First-principles data

Hf6MnP2 (hafnium manganese phosphide) (space group P-62m, hexagonal); HSE06; theoretical E_g 0.0 eV
intermetallic Ti4Pt5Zn (space group P4/mmm, tetragonal); HSE06; theoretical E_g 0.0 eV
intermetallic Ta5Nb4 (space group Fmmm, orthorhombic); LDA (VWN); theoretical E_g 0.0 eV
AgCu2AsS4 (space group Pmn21); MS-PBEl; theoretical E_g 0.6 eV
Ni2Si (nickel silicide) (space group P4/nmm, tetragonal), (100) slab, thickness t = 11.9 Å; HSE03; theoretical E_g 0.0 eV; vs lab value: bulk Ni2Si (Pnma): band gap = 0 eV (metallic, no gap)
CdCu2O3 (cadmium copper oxide) (space group P2/m, monoclinic); HSE03; theoretical E_g 0.0 eV
Al2SiSe(110) slab (space group I-42d, tetragonal), thickness t = 8.0 Å; HSE06; theoretical E_g 1.4 eV
RuCuO4 (ruthenium copper oxide) (space group P21/c, monoclinic), (010) slab, thickness t = 8.7 Å; MS-PBEl; theoretical E_g 0.0 eV
half-Heusler MgPdSb(110) slab, thickness t = 19.9 Å; HISS; theoretical E_g 0.0 eV
Pb2STe (space group R3m), (11-20) surface, 10.6 Å film; HSE06; theoretical E_g 1.7 eV
Cu3Au-type Ni3In(311) slab, thickness t = 4.4 Å; PBEsol; theoretical E_g 0.0 eV; vs lab value: bulk Ni3In (P63/mmc): band gap = 0 eV (a metal, no gap)
LaIr2B2C (space group I4/mmm, tetragonal); HSE06; theoretical E_g 0.0 eV
Ca2PF (space group Pmmn, orthorhombic); HSE12; theoretical E_g 2.2 eV
CdZn3S3Se(010) slab (space group Cm, monoclinic), thickness t = 5.9 Å; r²SCAN; theoretical E_g 2.8 eV
La2CuSi2 (lanthanum copper silicide) (space group C2/m, monoclinic); HSE06; theoretical E_g 0.0 eV
VNi2Ge, (010) film, about 8 Å thick (on the ordered crystal's own axes); HSE06; theoretical E_g 0.0 eV
intermetallic Ir2Co(100) slab (space group C2/m, monoclinic), thickness t = 9.3 Å; HSE06; theoretical E_g 0.0 eV
ZrAg4, (110) film, about 14 Å thick ({210} on the underlying cubic axes), with Cu for the outermost Ag; HSE06; theoretical E_g 0.0 eV
intermetallic PdZn5(010) slab (space group Amm2, orthorhombic), thickness t = 7.0 Å; HSE06; theoretical E_g 0.0 eV
intermetallic Cr3Pd2(110) slab (space group I4/mmm, tetragonal), thickness t = 3.9 Å; PBEsol; theoretical E_g 0.0 eV
Sc3FeC4 (scandium iron carbide) (space group Immm, orthorhombic), (010) slab, thickness t = 8.6 Å; PBEsol+DMFT; theoretical E_g 0.0 eV; vs lab value: bulk Sc3FeC4 (Immm): band gap = 0 eV (a metal, no gap)
K3F2Br (space group Immm), (100) surface, 6.4 Å film; r²SCAN+SOC; theoretical E_g 3.8 eV
intermetallic TaCu (space group P4/nmm, tetragonal); r²SCAN; theoretical E_g 0.0 eV
BaInP (barium indium phosphide) (space group Pnma, orthorhombic); PBEsol+D3; theoretical E_g 0.0 eV
VPdTe4 (vanadium palladium telluride) (space group Cm, monoclinic); r²SCAN+D3(BJ); theoretical E_g 0.0 eV
intermetallic AuSn2(001) slab (space group C2/c, monoclinic), thickness t = 6.4 Å; vdW-DF2; theoretical E_g 0.0 eV; vs lab value: bulk AuSn2 (Pbca): band gap = 0 eV (a metal, no gap)
Cr (space group Pm-3n), (111) surface, 6.8 Å film; r²SCAN; theoretical E_g 0.0 eV; vs lab value: bulk Cr (Im-3m): band gap = 0 eV (a metal, no gap)
Bi3SbS6, (110) surface slab, thickness ≈ 8 Å, indices referred to the ordered cell, Se substituted for the outermost S; HSE06; theoretical E_g 1.2 eV
intermetallic Ta2Mo5(0001) slab (space group R-3m, rhombohedral), thickness t = 19.3 Å; HSEsol+SOC; theoretical E_g 0.0 eV
intermetallic MoCoNi2, (001) surface slab, ~8 Å thick ({0001} of the parent hexagonal lattice), outermost Co replaced by Ir; r²SCAN; theoretical E_g 0.0 eV
intermetallic NbCo4Al5 (space group P4/mmm, tetragonal); HSE06; theoretical E_g 0.0 eV
Pt12SiGe3 (space group Cm, monoclinic); MS-PBEl; theoretical E_g 0.0 eV